r²SCAN gives Cu₃VSe₄ (Imm2) a density of states within about 0.4 eV of the Fermi level of 0.427 states/eV per atom.

PET-OMAD-S (machine-learned potential) predicts that Ag2CdSnSSe3 (Aem2) has a formation energy of -0.3 eV/atom.

GGA-PBEsol gives Ge2SeS3 (Pmc21) a density of states within about 0.4 eV of the Fermi level of 0.114 states/eV per atom.

HSE12s gives BeCo₂Si (P4/mmm) a density of states within about 0.2 eV of the Fermi level of 0.243 states/eV per atom, a mean Fermi velocity of 2.732 10⁵ m/s, a shear modulus (Hill average) of 163.3 GPa, a Young's modulus (Hill average) of 403.7 GPa, an elastic constant C11 of 454.7 GPa and an elastic constant C12 of 182.6 GPa.

rVV10 predicts that C₂₀H₁₂Cl₂N₄O₄ (Cc) has a hole mass (harmonic mean over directions) of 5.611 m_e.

GFN1-xTB (tight binding) predicts that NbW₃S₃Se₅ (P3m1) (ε_biax = -1% in the (0001) plane) (remark: doubtful: it relaxed to a cell whose proportions differ from the given one's by over 8%) has a calculated band gap of 0.0 eV.

AM05 predicts that NaGe₆ (Cmcm) has a density of states within about 0.4 eV of the Fermi level of 0.283 states/eV per atom.

evGW0@r2SCAN predicts that C₈H₁₈N₂O₄ (C2/m) (under 1 GPa pressure) has a calculated band gap of 8.6 eV.

In the lab, USSe (Pnma) shows a net moment of 0.363 μB/atom (at 2 K, by SQUID magnetometry, on a single crystal). PBEsol+SOC predicts that USSe (Pnma) (uniaxial strain ε = +1% along [100]) has a magnetic moment of 0.5 μB/atom.

When unstrained SnS (orthorhombic, distorted NaCl) is measured, the band gap is 1.09 eV (300 K, direct). rSCAN gives SnS (P2₁/m) (ε_biax = +1% in the (001) plane) a calculated band gap of 0.6 eV.

r²SCAN predicts that CaHgGe (Pnma) has a volume of 23 Å³/atom.

evGW0@r2SCAN predicts that Si2H2Cl4 (P21/c) has a calculated band gap of 7.7 eV.

SOGGA11 predicts that ZrW₃Si₂ (Fmm2) has a density of states within about 0.2 eV of the Fermi level of 0.774 states/eV per atom.

SOGGA predicts that monoclinic RbCN (under 0.5 GPa pressure) has a volume of 25 Å³/atom.

M08-HX gives cubic spinel ZnGa₂O₄ (ε_biax = +0.5% in the (001) plane) a calculated smallest direct gap of 8.132 eV.

r²SCAN predicts that Pd8Cu (I4/mmm) has a density of states within about 0.2 eV of the Fermi level of 1.495 states/eV per atom, a shear modulus (Hill average) of 50.97 GPa, a Young's modulus (Hill average) of 139.9 GPa, an elastic constant C11 of 267.9 GPa, an elastic constant C12 of 113.7 GPa and an elastic constant C13 of 165.5 GPa.

As measured, SiP2O7 (AIII, monoclinic, P21/c) has a density of 3.046 g/cm³ (single crystal, X-ray density, X-ray diffraction). GGA-PBEsol gives SiP2O7 (P63/m) a lattice constant a of 4.739 Å, a lattice constant c of 12.05 Å, a density of 2.862 g/cm³, a mean distance to the nearest neighbour of 1.550 Å, a shortest distance from P to its first shell of neighbours of 1.521 Å and a longest distance from P to its first shell of neighbours of 1.569 Å.

TPSSh gives AlB3N4 (Amm2) a calculated smallest direct gap of 6.476 eV.

HSE predicts that Sn₂ZrPbO₆ (P4mm) (under 2.5 GPa pressure) (remark: doubtful) has a hole mass (harmonic mean over directions) of 0.709 m_e.

PET-MAD-S 1.6 (machine-learned potential) gives Mo₁₆AgAu (C2/m) a bulk modulus of 182 GPa.

HSE06+D3(BJ) predicts that C12H8AuN5O3 (C2) (+1.5% biaxial strain in the (001) plane) has an electron effective mass of 3.39 m_e.

RPA@r2SCAN predicts that AgBGeO₄ (I4̄) has a formation energy of -1.7 eV/atom.

r²SCAN gives Rb₂MgCaF₆ (Fm3̄m) a volume of 15 Å³/atom.

OFR2 predicts that PdHgCu₃ (C2/c) has a calculated band gap of 0.0 eV.